Simulation summary

crystal  space group  case  experiment  method  result
VZn3  Pm-3m  -3% biaxial strain in the (001) plane  -  WC  N(E) within ~0.2 eV of EF 0.447 states/eV per atom; average band velocity magnitude at EF 3.786 10⁵ m/s; strain-induced change in total energy 18.54 meV atom⁻¹; mean biaxial stress (tension positive) -8.299 GPa
C4Mo2TaV  R3m  -  -  revPBE  N(E) within ~0.2 eV of EF 0.509 states/eV per atom
face-centered cubic Rh  -  -  shear modulus 153 GPa, Young's modulus 372 GPa (fcc), C11 412.6 GPa (single crystal, 300 K), C12 193.5 GPa (single crystal, 300 K)  GGA-PBEsol  N(E) within ~0.2 eV of EF 1.286 states/eV per atom; average band velocity magnitude at EF 6.147 10⁵ m/s; Hill shear modulus 170.6 GPa; polycrystalline Young's modulus (Hill) 428.2 GPa; stiffness matrix element C11 461.4 GPa; stiffness matrix element C12 206.0 GPa
ordered LaAl1.5In0.5  Pmm2  (001) plane strained biaxially by -1%  -  r²SCAN  N(E) within ~0.2 eV of EF 0.471 states/eV per atom